Calculated properties

When tetragonal Mn2PtGe in No. 123 is calculated with HSE03, the lowest ω_opt(Γ) (< 0 if imaginary) is 85.29 cm^-1.

We ran r2SCAN on fergusonite LaNbO4 in No. 15 (+0.8% uniaxial deformation along [001]) (remark: without LO-TO splitting) and found that its top zone-centre optical mode is 804 cm^-1. Measurements on LaNbO4 (C2/c) find a highest zone-centre phonon of 803 cm⁻¹ (at room temperature, by Raman spectroscopy, on a polycrystal).

We ran PBEsol on trigonal SrV2PdO8 in No. 147 and found that its effective mass of electrons is 2.46 m₀.

We ran LDA on hexagonal SnSe2 in No. 194 and found that its average volume per atom is 24.4 Å^3/atom. Experiment gives SnSe2 (P-3m1) a volume of 25.64 Å³/atom (diffraction).

When rhombohedral ordered CdBe2S2.5Se0.5 in No. 160 is calculated with PBEsol (remark: without LO-TO splitting), the top zone-centre optical mode is 640 cm^-1.

When orthorhombic CoAu2CuSn2 in No. 71 is calculated with HSE06 (remark: not the ground state), the N(E) within ~0.2 eV of E_F is 0.309 states/eV per atom, the spin polarization near the Fermi level is -15.52 % and the largest local magnetic moment (spin contribution) is 2.046 μ_B.

We ran PET-OMAD-S (machine-learned potential) on RbCdInBr6 in P312 and found that its lowest ω_opt(Γ) (< 0 if imaginary) is 32.61 cm^-1.

When SrTa2O6 in P4/mmm is calculated with PBEsol, the optical anisotropy Δn (n_e − n_o) is -0.015.

When Nb2NiSi2 in P4/mbm is calculated with r2SCAN+rVV10, the enthalpy of formation is -0.57 eV per atom.

When orthorhombic Mn2AlSi in No. 71 is calculated with HSE06 (remark: doubtful: it relaxed to a cell whose proportions differ from the given one's by over 8%), the average volume per atom is 14.6 Å^3/atom.

We ran r2SCAN on hexagonal SrPt3Ga2 in No. 191 and found that its N(E) within ~0.2 eV of E_F is 0.237 states/eV per atom.

We ran SCAN+rVV10 on monoclinic SbS2 in No. 12 ((001) plane strained biaxially by -1%) and found that its calculated energy gap is 0.86 eV.

We ran PET-OMat-S (machine-learned potential) on A15 V3Ir and found that its average volume per atom is 13.7 Å^3/atom. As measured, it has a volume of 13.70 Å³/atom (diffraction).

When triclinic ordered Al0.5In1.5SSe2 in No. 1 is calculated with r2SCAN, the average distance from In to its 4 nearest neighbors is 2.577 angstrom.

When monoclinic Ta5Pt in No. 12 ((100) plane strained biaxially by -0.75%) is calculated with EAM (force field), the elastic strain energy is 1.187 meV per atom and the average in-plane stress (σ_xx + σ_yy)/2 (tensile > 0) is -1.414 GPa.

We ran PBEsol on tetragonal ordered Zr4Al0.5Ga0.5 in No. 83 (remark: without LO-TO splitting) and found that its top zone-centre optical mode is 248 cm^-1.

When rhombohedral PbB2SnO6 in No. 148 is calculated with r2SCAN, the calculated energy gap is 4.04 eV.

We ran r2SCAN on orthorhombic Ga3NAs2 in No. 25 and found that its unit-cell edge length a is 3.737 angstrom, its b lattice parameter is 11.30 angstrom, its lattice constant c is 5.215 angstrom, its D_calc is 5.623 g/cc and its nearest-neighbor distance averaged over all atoms is 2.177 angstrom.

We ran HSE06 on rhombohedral Ag3NbS3Se in No. 160 (keeping the Ag3VS3Se lattice) and found that its calculated minimum direct band gap is 2.901 eV.

We ran rVV10 on orthorhombic ordered Ta3Te1.5S0.5 in No. 38 (-3% uniaxial deformation along [010]) (remark: doubtful) and found that its elastic strain energy is 12.47 meV per atom.

We ran WC on monoclinic ordered La2P0.5Sb0.5Bi in No. 10 and found that its N(E) within ~0.4 eV of E_F is 0.241 states/eV per atom.

We ran r2SCAN on trigonal GaAlWO6 in No. 163 and found that its harmonic average of the effective mass of holes over crystal directions is 1.325 m₀.

When rhombohedral LaZrN2 in No. 166 is calculated with r2SCAN, the phonon-limited in-plane resistivity ρ_ab at 300 K is 20.03 micro-ohm cm, the e-ph resistivity at 300 K (I ∥ c) is 23.13 micro-ohm cm, the electron-phonon coupling constant λ is 0.553 and the mean free path of electrons at 300 K is 6.697 nm.

When cubic ZrFe5 in No. 216 (under an applied pressure of 5 GPa) is calculated with HISS, the calculated energy gap is 0.00 eV.